First-principles data

At the GGA-PBE level, Al<sub>3</sub>GaZnMg<sub>5</sub>O<sub>12</sub> (Cm, monoclinic) shows an average volume per atom of 11.0 Å³/atom.
According to GGA-PBEsol, the In<sub>Ga</sub> defect in zinc-blende BiGa (F-43m, cubic) (site fraction 1/16) has a lattice parameter a of 6.358 angstrom, an avg. dopant–NN distance (4 neighbors) of 2.880 angstrom and a per-atom volume change ΔV/V<sub>0</sub> of 1.194 %.
At the PW91 level, the O<sub>i</sub><sup>×</sup> defect in SnPb<sub>4</sub>S<sub>2</sub>Se<sub>3</sub> (C2/m, monoclinic) (30 atoms per supercell, pure elements as reference) (remark: doubtful: it includes the strain energy of another functional's geometry) shows a defect formation energy of -0.24 eV.
At the GGA-PBEsol level, RuW (R-3m, rhombohedral) shows a D(E) averaged from about 0.2 eV below to about 0.2 eV above E<sub>F</sub> of 0.930 states/eV per atom and a mean Fermi velocity ⟨v<sub>F</sub>⟩ of 5.645 10⁵ m/s.
At the GGA-PBEsol level, NbTaSc<sub>2</sub>O<sub>8</sub> (Cm, monoclinic) shows a ρ<sub>calc</sub> of 4.998 g/cm^3, an average nearest-neighbor distance of 1.933 angstrom, a lattice parameter a of 12.86 angstrom, a lattice constant b of 3.897 angstrom, a unit cell dimension c of 6.821 angstrom and a ∠(a, c) of the conventional cell of 107.1 deg.
According to PW91, the (11-20) BaSi<sub>2</sub> surface (P6/mmm, hexagonal) (t<sub>film</sub> = 6.2 Å) has a D(E) averaged from about 0.2 eV below to about 0.2 eV above E<sub>F</sub> of 0.450 states/eV per atom.
According to GGA-PBE, the (110) double perovskite NbYBa<sub>2</sub>O<sub>6</sub> surface (t<sub>film</sub> = 6.0 Å) has an ionisation energy of 4.97 eV.
At the GGA-PBE level, IrO<sub>2</sub> (P4<sub>2</sub>/mnm, tetragonal) (remark: doubtful: it includes the strain energy of another functional's geometry) shows a formation enthalpy of -0.78 eV per atom. In the lab, it shows a formation enthalpy of -243 kJ/mol (298 K, Barin thermochemical tables).
At the r²SCAN level, the (100) NbYO<sub>4</sub> surface (P2<sub>1</sub>, monoclinic) (t<sub>film</sub> = 5.2 Å) shows an ionisation energy of 7.13 eV.
At the GGA-PBE level, the (110) surface of B2 CoTi (Pm-3m) (12.7 Å film) shows a D(E) averaged from about 0.2 eV below to about 0.2 eV above E<sub>F</sub> of 0.830 states/eV per atom, an electron spin polarization in an energy window around E<sub>F</sub> of 29.09 % and a largest on-site spin moment of 0.884 μB.
According to SevenNet-l3i5+D3(BJ) (machine-learned potential), MoWSe<sub>4</sub> (Cc, monoclinic) has a formation enthalpy of -0.64 eV per atom.
At the PET-OMat-S+D3(BJ) (machine-learned potential) level, a 2D form of ZrHfS<sub>6</sub> (Pm, monoclinic) (thickness of 2 layers) shows a cleaving energy of 0.39 J m-2.
According to MS2, Cs2Y2Hg2SeS5 (Amm2) (remark: doubtful: it includes the strain energy of another functional's geometry) has a formation enthalpy of -1.44 eV per atom.
According to GGA-PBE, Sn substituting for Ge in WGeSi (P4/mmm) (1 in 8) has a D(E) averaged from about 0.4 eV below to about 0.4 eV above E<sub>F</sub> of 0.210 states/eV per atom.
According to GGA-PBE, HfCuCsN<sub>2</sub> (P-4m2, tetragonal) has an average volume per atom of 20.0 Å³/atom.
According to r2SCAN+D3(BJ), a sheet of HfPt3Se4Te4 (P3m1) (1 layer) has an average nearest-neighbor distance of 2.597 angstrom, a thickness d from the bottommost to the topmost atom of 3.014 angstrom and a lattice parameter a of 7.626 angstrom.